monoclinic tantalum diarsenide (space group C2/m)
functional: GGA-PBEsol
remark: without LO-TO splitting
highest-frequency Γ mode without LO–TO splitting: 279 cm^-1
experiment: highest zone-centre phonon = 286.3 cm⁻¹ (monoclinic, single crystal, 10 K, polarized Raman scattering)

tetragonal Ga2AlNAs2 (space group I-4m2)
functional: PET-OMat-S (machine-learned potential)
remark: without LO-TO splitting
highest-frequency Γ mode without LO–TO splitting: 446 cm^-1

cubic NaZn3 (space group Pm-3m)
functional: PET-OMAD-S (machine-learned potential)
remark: without LO-TO splitting
highest-frequency Γ mode without LO–TO splitting: 235 cm^-1

tetragonal HfPd2 (space group I4/mmm)
functional: GGA-PBEsol
remark: without LO-TO splitting
highest-frequency Γ mode without LO–TO splitting: 193 cm^-1

w-boron nitride, +2.25% shear deformation between [11-20] and [0001]
functional: GGA-PBEsol
remark: without LO-TO splitting
highest-frequency Γ mode without LO–TO splitting: 1118 cm^-1
experiment: unstrained BN (hexagonal, AA' stacking, P63/mmc): highest zone-centre phonon = 1366 cm⁻¹ (Raman spectroscopy)

RuCuAl2 (space group P4/mmm)
functional: r²SCAN
remark: without LO-TO splitting
highest-frequency Γ mode without LO–TO splitting: 421 cm^-1

hexagonal TiNb2N3 (space group P-6m2)
functional: GGA-PBE
remark: without LO-TO splitting
highest-frequency Γ mode without LO–TO splitting: 607 cm^-1

NaCl-type scandium monosulfide, 5 GPa
functional: PET-OMAD-S (machine-learned potential)
remark: without LO-TO splitting
highest-frequency Γ mode without LO–TO splitting: 359 cm^-1

rock-salt hafnium nitride (space group Fm-3m), +0.8% [110] uniaxial strain
functional: r²SCAN
remark: without LO-TO splitting
highest-frequency Γ mode without LO–TO splitting: 495 cm^-1

MgZnO2 (space group P-6m2), -1% uniaxial strain along [1-100]
functional: PET-OMat-S (machine-learned potential)
remark: without LO-TO splitting
highest-frequency Γ mode without LO–TO splitting: 495 cm^-1

tetragonal strontium tungstate
functional: GGA-PBEsol
remark: without LO-TO splitting
highest-frequency Γ mode without LO–TO splitting: 912 cm^-1
experiment: highest zone-centre phonon = 921 cm⁻¹ (room-temperature Raman scattering)

orthorhombic ZrTi2C3 (space group Immm)
functional: PET-OMAD-S (machine-learned potential)
remark: without LO-TO splitting
highest-frequency Γ mode without LO–TO splitting: 661 cm^-1

wurtzite ZnS (space group P63mc), at 2.5 GPa
functional: GGA-PBEsol
remark: without LO-TO splitting
highest-frequency Γ mode without LO–TO splitting: 352 cm^-1
experiment: ZnS (F-43m) at ambient pressure: highest zone-centre phonon = 277.5 cm⁻¹ (16 K, Raman scattering)

tetragonal W2Al3 (space group I4/mmm)
functional: GGA-PBEsol
remark: without LO-TO splitting
highest-frequency Γ mode without LO–TO splitting: 356 cm^-1

rock-salt strontium sulfide (space group Fm-3m), +4.5% (111) biaxial strain
functional: GGA-PBEsol
remark: without LO-TO splitting
highest-frequency Γ mode without LO–TO splitting: 164 cm^-1
experiment: unstrained SrS (Fm-3m): zone-centre TO phonon = 185 cm⁻¹

AlB2-type scandium diboride, +1.6% (10-10) biaxial strain
functional: GGA-PBEsol
remark: doubtful; without LO-TO splitting
highest-frequency Γ mode without LO–TO splitting: 771 cm^-1